First-principles data

mBEEF gives tetragonal VTa₂O₆ [P4₂/mnm] (+1% (100) biaxial strain) (remark: not the ground state) a largest local spin magnetic moment μ_spin of 2.535 μB, a strain energy of 2.143 meV atom⁻¹ and an average of the two in-plane principal stresses (tension taken as positive) of 2.998 GPa.

evGW0@r2SCAN predicts that orthorhombic ZnBa₂S₃ [Pnma] has a calculated Eg^dir of 3.358 eV. In experiments on it, the band gap is 3.18 eV (powder, optical absorption spectrum).